{"compound": "orthorhombic zinc silicon nitride", "system": "(010) facet, 9.5 Å thin film", "method": "HSE06@PBE", "calculated minimum direct band gap [eV]": 4.024}
{"compound": "hexagonal GaTe", "space_group": "P63/mmc", "system": "sheet, 1 layer", "method": "PBE+D4", "calculated minimum direct band gap [eV]": 1.936, "experimental value": "GaTe (P63/mmc): smallest direct gap 1.45 eV (film, optical transmission)"}
{"compound": "silver copper sulfide", "space_group": "Cmcm, #63", "system": "(010) facet, 6.7 Å thin film", "method": "PBEsol", "calculated minimum direct band gap [eV]": 1.254, "experimental value": "bulk AgCuS (room-temperature orthorhombic (beta), Cmc21): band gap 0.9 eV (optical diffuse reflectance)"}
{"compound": "beta-Ga2O3", "space_group": "C2/m", "system": "(100) surface, 6.1 Å film", "method": "PBE0@PBE", "calculated minimum direct band gap [eV]": 4.464, "experimental value": "bulk Ga2O3 (β, C2/m): smallest direct gap 4.9 eV (ARPES)"}
{"compound": "InScYN3", "space_group": "Imm2, #44", "system": "(010) facet, 9.5 Å thin film", "method": "r2SCAN", "calculated minimum direct band gap [eV]": 1.842}
{"compound": "tungsten disulphide", "space_group": "P63/mmc, #194", "method": "rVV10", "calculated minimum direct band gap [eV]": 1.692, "experimental value": "smallest direct gap 2.0 eV (300 K, A exciton transition energy, exciton binding not added)"}
{"compound": "ordered Ga0.6Al0.4As0.2Sb0.8", "space_group": "Cm, #8", "system": "(010) facet, 8.6 Å thin film", "method": "LDA", "calculated minimum direct band gap [eV]": 0.928}
{"compound": "titania-II", "space_group": "Pbcn, #60", "system": "(001) facet, 4.9 Å thin film", "method": "HSE06", "calculated minimum direct band gap [eV]": 3.989, "experimental value": "bulk TiO2 (anatase, I41/amd): smallest direct gap 3.5 eV"}
{"compound": "SiP", "space_group": "C2/m", "system": "sheet, 2 layers", "method": "HSE06@PBE", "calculated minimum direct band gap [eV]": 2.049, "experimental value": "bulk SiP (Cmc21): band gap 1.71 eV"}
{"compound": "YSc4N5", "space_group": "Immm", "system": "(010) surface, 4.6 Å film", "method": "revTPSS", "calculated minimum direct band gap [eV]": 0.526}
{"compound": "CdCl2", "space_group": "R-3m", "method": "PBE", "calculated minimum direct band gap [eV]": 3.631, "experimental value": "band gap 6.4 eV (single crystal, near-normal-incidence reflectance)"}
{"compound": "LuCsS2", "space_group": "R-3m, #166", "system": "(11-20) facet, 5.9 Å thin film", "method": "HSE06@PBE", "calculated minimum direct band gap [eV]": 2.887}